Computed values

Formula; Space group; Theory; Remark; Result; lab value
Fe2MnGa; Fm-3m; revPBE; -; formation energy from the elements -0.05 eV/atom; -
β1-Ni₃Si; -; revTPSS; -; "second-order elastic constant C33 365 GPa; second-order elastic constant C44 160 GPa; second-order elastic constant C66 160 GPa"; -
CsCl-type CsI; Pm3̄m; HSE06 hybrid DFT; -; theoretical Eg 4.70 eV; band gap = 6.3 eV (B2 (CsCl-type))
Ag2CrO4; Pnma; r2SCANh; -; "unit-cell edge length a 10.069 Å; unit-cell parameter b 6.947 Å; c lattice constant 5.518 Å"; a = 10.065, b = 7.013, c = 5.538 Å (powder X-ray diffraction, on the paper's own axes)
scheelite-type EuWO₄; -; PBE+U; -; total magnetic moment per atom 1.17 μ_B/atom; -
CsSCN; Pnma; HSEsol; -; bulk modulus 13 GPa; bulk modulus = 13.2 GPa (adiabatic)
silver molybdenum oxide (Ag₂MoO₄); Fd3̄m; r2SCAN+rVV10; the highest of several; ωLO(q → 0) 865 cm^-1; -
Tm-Au compound TmAu₃; Pmmn; OFR2; -; "unit-cell edge length a 4.933 Å; unit-cell parameter b 6.009 Å; c lattice constant 5.057 Å"; a = 5.068, b = 6.03, c = 4.93 Å (diffraction, on the paper's own axes)
KH₃Se₂O₆; Pbcn; HSE06 hybrid DFT; -; volume per atom 14.2 Å^3/atom; -
Be; P6₃/mmc; LAK; -; "second-order elastic constant C33 404 GPa; second-order elastic constant C44 181 GPa; second-order elastic constant C66 154 GPa"; C33 = 336.4 GPa (single crystal, 298 K, adiabatic), C44 = 162.5 GPa (hcp, single crystal), C66 = 136 GPa (single crystal)
V4O7; P-1; BEEF-vdW; -; volume per atom 10.3 Å^3/atom; volume = 10.04 Å³/atom (diffraction)
gallium chloride (GaCl₃); C2/m; r2SCAN meta-GGA; -; "unit-cell edge length a 12.616 Å; unit-cell parameter b 6.997 Å; c lattice constant 7.249 Å; lattice parameter β 126.79 deg"; -
alpha-Zn₃P₂; P4₂/nmc; r2SCAN+D3; -; formation energy from the elements -0.26 eV/atom; formation enthalpy = -0.3296 eV/atom (298 K, relative to white phosphorus)
Ti-Rh compound TiRh; P4/mmm; HSE06+D3; -; formation energy from the elements -0.93 eV/atom; TiRh (phase not stated): formation enthalpy = -143 kJ/mol (calorimetry at 1400 K, high-temperature mixing calorimetry)
Tl₂BiP₂S₇; C2/c; r2SCANh; -; "unit-cell edge length a 23.291 Å; unit-cell parameter b 6.759 Å; c lattice constant 18.896 Å; lattice parameter β 120.66 deg"; -
Al₂SiO₄(OH)₂; Pnma; r2SCAN, Reuss's bound at 300 K; -; bulk modulus 156 GPa; -
ilmenite NiTiO3; R-3; MS2; -; "unit-cell edge length a 5.022 Å; c lattice constant 13.711 Å"; a = 5.03, c = 13.79 Å
Y5Pb3; P63/mcm; BLYP; -; volume per atom 30.9 Å^3/atom; -
BaFe12O19; P63/mmc; r2SCAN+D3; "D3 may have made this false; the highest of several in any direction; with HSE06's ε∞"; ωLO(q → 0) 729 cm^-1; -
CsLiSO₄; Pnma; DFT-LDA; -; "unit-cell edge length a 8.323 Å; unit-cell parameter b 5.340 Å; c lattice constant 9.402 Å"; a = 8.809, b = 5.449, c = 9.444 Å (diffraction, on the paper's own axes)
orthorhombic CuTe; -; vdW-DF2; -; "longitudinal wave velocity vl 2.15 km s⁻¹; shear-wave speed 1.07 km s⁻¹; TD 111 K"; -
gadolinium oxide (Gd₂O₃); Ia3̄; optB86b-vdW; -; spin moment per Gd atom 6.79 μ_B; -
Ru-In compound RuIn₃; P4₂/mnm; r2SCAN+D3; -; volume per atom 22.2 Å^3/atom; -
Nb; Im-3m; optB86b-vdW; -; volume per atom 17.8 Å^3/atom; volume = 18.56 Å³/atom (diffraction)